First-principles data

Within r2SCAN, InCuSe₂ [#156] is found to have a cell volume per atom of 25 Å3/atom. Experimentally, InCuSe2 (I-42d) has a volume of 24.24 Å³/atom (diffraction).
Within PBEsol, Mo₂CaO₅ [#11] (+3% biaxial strain in the (100) plane) (remark: doubtful: it relaxed to a cell whose proportions differ from the given one's by over 8%) is found to have a density of states within about 0.4 eV of the Fermi energy of 0.456 states/eV per atom, a ΔE vs. the undeformed cell of 15.37 meV/atom and an average in-plane stress (tensile positive) of 6.077 GPa.
TiMo2Si2C5 [R3m] (+2% biaxial strain in the (0001) plane) was studied in r2SCAN, where its cell parameter a equals 3.232 angstrom, its cell length c equals 40.14 angstrom, its calculated density equals 4.885 g/cc, its mean nearest-neighbour distance equals 1.951 angstrom, its minimum first-shell coordination distance d_min of Ti equals 1.990 angstrom and its first-shell Ti bond distance (max.) equals 2.108 angstrom.
Within HSE06, ZnHgSe2 [Cm] (+2% uniaxial strain along [001], other dimensions held) is found to have a calculated smallest direct gap of 0.846 eV.
CuAuSrSi₂ [#119] was studied in PET-OMAD-S (machine-learned potential) (remark: without LO-TO splitting), where its highest-frequency Γ mode without LO–TO splitting equals 371 cm^-1.
Within r2SCAN, ZnTe [#181] (+1.2% biaxial strain in the (11-20) plane) is found to have a lowest optical phonon frequency at Γ (imaginary shown as negative) of 52.13 cm^-1.
Within TM, TaNb5S6 [P-31m] (+3% biaxial strain in the (0001) plane) is found to have a cell volume per atom of 16 Å3/atom.
TiHfMoC3 [Imm2] was studied in vdW-DF-C09, where its cell volume per atom equals 11 Å3/atom.
Within r2SCAN+SOC, RhCaN [#131] is found to have a density of states within about 0.2 eV of the Fermi energy of 0.427 states/eV per atom.
Within HSE06, Na₂H₂ClF₃ [#6] (remark: without LO-TO splitting) is found to have a highest-frequency Γ mode without LO–TO splitting of 2459 cm^-1.
Within PBEsol, Hg2ZnSeTe2 [Imm2] is found to have a GH of 16.41 GPa, a Hill-averaged Young's modulus of 44.16 GPa, a ν_VRH of 0.345, a longitudinal sound velocity vl (polycrystalline) of 3.077 km/s, a polycrystalline transverse sound velocity of 1.495 km/s and a Debye temperature ΘD from the average sound velocity of 160.6 K.
chalcopyrite AlCuS₂ (+2% uniaxial strain along [001]) was studied in r2SCAN (remark: without LO-TO splitting), where its highest-frequency Γ mode without LO–TO splitting equals 441 cm^-1. Measurements on unstrained AlCuS2 (I-42d) find a highest zone-centre phonon of 446 cm⁻¹ (single crystal, 300 K, Raman scattering).
Within HSE06, BaCa5Si2O2 [Imm2] (remark: doubtful: it includes the strain energy of another functional's geometry) is found to have an alloy formation enthalpy from the Imma parent compounds Ca₃SiO and Ba₃SiO of 62.09 meV/atom.
Within PET-OMAD-S (machine-learned potential), Cu2HgSiSSe3 [Cm] (remark: without LO-TO splitting) is found to have a highest-frequency Γ mode without LO–TO splitting of 455 cm^-1.
Within PET-MAD-S 1.6 (machine-learned potential), CdGa4P4S [R3m] is found to have an elastic tensor component C44 of 35.48 GPa, a ν_VRH of 0.260, a longitudinal sound velocity vl (polycrystalline) of 5.488 km/s, a polycrystalline transverse sound velocity of 3.124 km/s and a Debye temperature ΘD from the average sound velocity of 374.2 K.
Within r2SCAN+SOC, Rh₅Mo [#189] is found to have a density of states within about 0.2 eV of the Fermi energy of 1.082 states/eV per atom.
Within r2SCAN, Pd7Fe [Fm-3m] is found to have a lowest optical phonon frequency at Γ (imaginary shown as negative) of 59.39 cm^-1.
Within r2SCAN+D3(BJ)-ATM, Ga₃InAs₃N [#6] (+2.4% uniaxial strain along [001]) is found to have a cell volume per atom of 21 Å3/atom.
Within r2SCAN+D3(BJ), In₃TeS₂ [#12] is found to have a formation energy from the elements of -0.6 eV atom⁻¹.
Within HISS, V₂Mo₄C₃ [#157] is found to have a density of states within about 0.2 eV of the Fermi energy of 0.353 states/eV per atom.
Zr2GaN [R-3m] was studied in SevenNet-0 (machine-learned potential), where its formation energy from the elements equals -1.1 eV atom⁻¹.
CuNaC₂ [#123] (+2% biaxial strain in the (110) plane, other dimensions held) was studied in r2SCAN+D4 (remark: doubtful), where its static relative permittivity equals 6.
Within rVV10, RuLi₂Cl₆ [#148] is found to have a total magnetic moment per atom of 0.2 μ_B/atom.
TiSiC₂ [#115] (+1.6% uniaxial strain along [100]) was studied in LDA, where its calculated smallest direct gap equals 0.360 eV.